Computed values

AlGa₂N₃ [P4̄m2], point defect Hᵢ⁰, 48-atom cell
functional: r²SCAN
calculated widest band gap in the vicinity of the Fermi level: 2.748 eV
calculated energy separation between the highest filled and lowest empty states: 0.000 eV
experiment: AlGa2N3 (alloy, P63mc): band gap 4.09 eV (film, photoluminescence peak)

orthorhombic BeSiN₂, point defect Mg_Si, 1 in 16
functional: HSE06
calculated widest band gap in the vicinity of the Fermi level: 5.200 eV
calculated energy separation between the highest filled and lowest empty states: 0.288 eV
net spin magnetic moment per cell: 2 μB
largest atomic spin magnetic moment: 0.470 μB

ZrHfO₂Se₂ [Pmm2]
functional: HSE06@PBE
calculated widest band gap in the vicinity of the Fermi level: 1.806 eV
calculated energy separation between the highest filled and lowest empty states: 1.806 eV

Mg3Zn4O7 [C2], neutral Mg vacancy (site 2 of 2), 28-atom cell
functional: DSH
remark: doubtful
calculated widest band gap in the vicinity of the Fermi level: 2.303 eV

α-B
functional: HSE06
calculated widest band gap in the vicinity of the Fermi level: 2.049 eV
calculated energy separation between the highest filled and lowest empty states: 2.049 eV
experiment: B (β-rhombohedral, R-3m): band gap 1.5 eV (approximate)

VSe [Cmcm]
functional: r²SCAN
remark: doubtful
calculated widest band gap in the vicinity of the Fermi level: 1.108 eV
calculated energy separation between the highest filled and lowest empty states: 1.108 eV

CsMnO6At [P312], neutral Li interstitial, 27-atom cell
functional: HSEsol
remark: doubtful
calculated widest band gap in the vicinity of the Fermi level: 1.191 eV

cubic ZnO₂, point defect Se_O, 1 in 32
functional: HSE06
calculated widest band gap in the vicinity of the Fermi level: 3.824 eV
calculated energy separation between the highest filled and lowest empty states: 3.824 eV
experiment: ZnO2 (Pa-3): band gap 4.5 eV (nanostructure, optical measurement)

Al₃In₂N₅ [R3m], point defect Pb_In (site 2 of 2), 1 in 6
functional: LDA
calculated widest band gap in the vicinity of the Fermi level: 0.583 eV
calculated energy separation between the highest filled and lowest empty states: 0.000 eV

ZrPt3S3Se5 [Pm], P substituting for S (next to 2 Pt and 1 Zr), 1 in 6
functional: HSE06+D3(BJ)
calculated widest band gap in the vicinity of the Fermi level: 0.285 eV
calculated energy separation between the highest filled and lowest empty states: 0.000 eV

AuKRbP [Amm2], point defect Ge_P (6-fold site), 1 in 8
functional: HSE06
calculated widest band gap in the vicinity of the Fermi level: 0.876 eV
calculated energy separation between the highest filled and lowest empty states: 0.876 eV
net spin magnetic moment per cell: 1 μB
largest atomic spin magnetic moment: 0.237 μB

Cs2GeSe4 [P-1], neutral Ge vacancy, 28-atom cell
functional: DD-RSH-CAM
calculated widest band gap in the vicinity of the Fermi level: 2.633 eV
calculated energy separation between the highest filled and lowest empty states: 2.633 eV

Zn₂CdMgO₄ [Pmm2], point defect V_Zn⁰, 32-atom cell
functional: vdW-DF-cx
remark: doubtful: the moment doesn't fit the electron count, so bands are partly filled on this k-mesh
calculated widest band gap in the vicinity of the Fermi level: 1.112 eV
calculated energy separation between the highest filled and lowest empty states: 0.000 eV

Na4MgSi2Se6 [C2]
functional: HSE06
calculated widest band gap in the vicinity of the Fermi level: 3.773 eV
calculated energy separation between the highest filled and lowest empty states: 3.773 eV
experiment: band gap 2.85 eV (UV-vis-NIR diffuse reflectance)

Al₅As₃Se₃ [Pm], point defect V_As⁰ (site 2 of 2), 33-atom cell
functional: HSE06
calculated widest band gap in the vicinity of the Fermi level: 0.705 eV
calculated energy separation between the highest filled and lowest empty states: 0.705 eV
net spin magnetic moment per cell: 1 μB
largest atomic spin magnetic moment: 0.091 μB

Mg2AgInTe4 [I-42m]
functional: HSE06
calculated widest band gap in the vicinity of the Fermi level: 2.045 eV
calculated energy separation between the highest filled and lowest empty states: 2.045 eV

Al₂PSb [R3m]
functional: vdW-DF3-opt2
calculated widest band gap in the vicinity of the Fermi level: 0.461 eV
calculated energy separation between the highest filled and lowest empty states: 0.461 eV

In3Ga2P5 [C2]
functional: LDA
calculated widest band gap in the vicinity of the Fermi level: 0.716 eV
calculated energy separation between the highest filled and lowest empty states: 0.716 eV

PtSnS₄ [P3̄m1], point defect Se_S (site 1 of 4), 1 in 24
functional: ωB97X
calculated widest band gap in the vicinity of the Fermi level: 5.777 eV
calculated energy separation between the highest filled and lowest empty states: 5.777 eV

SnAgLa₃S₇ [P6₃]
functional: GW (G₀W₀@r2SCAN)
calculated widest band gap in the vicinity of the Fermi level: 3.612 eV
calculated energy separation between the highest filled and lowest empty states: 3.612 eV

SnHfSrRaO₆ [F4̄3m]
functional: HSE06
calculated widest band gap in the vicinity of the Fermi level: 5.560 eV
calculated energy separation between the highest filled and lowest empty states: 5.560 eV

CdZn3Se4 [Cm], Al substituting for Zn (site 1 of 3), 1 in 12
functional: HSE06
calculated widest band gap in the vicinity of the Fermi level: 1.903 eV
calculated energy separation between the highest filled and lowest empty states: 0.000 eV
experiment: CdZn3Se4 (alloy, F-43m): band gap 2.46 eV (film, 15 K, photoluminescence)

CdZn3S2Se2 [Pm], Al substituting for Zn (site 2 of 3), 1 in 12
functional: TM
calculated widest band gap in the vicinity of the Fermi level: 1.543 eV
calculated energy separation between the highest filled and lowest empty states: 0.000 eV

GeSi₆ [R3̄m], point defect Al_Ge, 1 in 8
functional: HSE06
remark: doubtful
calculated widest band gap in the vicinity of the Fermi level: 0.776 eV
net spin magnetic moment per cell: 0.000 μB
largest atomic spin magnetic moment: 0.000 μB

KNaTeBr6 [P312], neutral Li interstitial, 27-atom cell
functional: LDA
calculated widest band gap in the vicinity of the Fermi level: 2.338 eV
calculated energy separation between the highest filled and lowest empty states: 0.000 eV

AlScY₂N₄ [C2/m], point defect Zr_Y, 1 in 8
functional: HSE06
calculated widest band gap in the vicinity of the Fermi level: 1.218 eV
calculated energy separation between the highest filled and lowest empty states: 0.000 eV

AuAg₃Se₂ [R32], point defect Pb_Ag, 1 in 12
functional: HSE06
calculated widest band gap in the vicinity of the Fermi level: 0.305 eV
calculated energy separation between the highest filled and lowest empty states: 0.000 eV
experiment: undoped AuAg3Se2 (I4132): band gap 0.9 eV (powder, diffuse reflectance)

SrCaCr2O8 [I-4m2], neutral O vacancy (site 2 of 2), 36-atom cell
functional: r²SCAN
remark: doubtful
calculated widest band gap in the vicinity of the Fermi level: 1.172 eV

ZnMgO₂ [I4̄2d], point defect Mn_Zn, under +0.75% of biaxial strain in the (001) plane, 1 in 8
functional: DD-RSH-CAM
remark: doubtful
calculated widest band gap in the vicinity of the Fermi level: 4.478 eV
experiment: Mg0.5Zn0.5O (alloy): band gap 4.5 eV (film, metastable solid solution)

Al₃Ga₂In₂Sb₇ [Imm2], point defect Cd_Al (site 1 of 2), 1 in 6
functional: HSE06
calculated widest band gap in the vicinity of the Fermi level: 0.715 eV
calculated energy separation between the highest filled and lowest empty states: 0.000 eV

Pb₅S₃Se₂ [Fmmm]
functional: r2SCAN+rVV10
calculated widest band gap in the vicinity of the Fermi level: 0.527 eV
calculated energy separation between the highest filled and lowest empty states: 0.527 eV

Sr2PAt [R-3m], S substituting for P, 1 in 7
functional: PBEsol
calculated widest band gap in the vicinity of the Fermi level: 1.509 eV
calculated energy separation between the highest filled and lowest empty states: 0.000 eV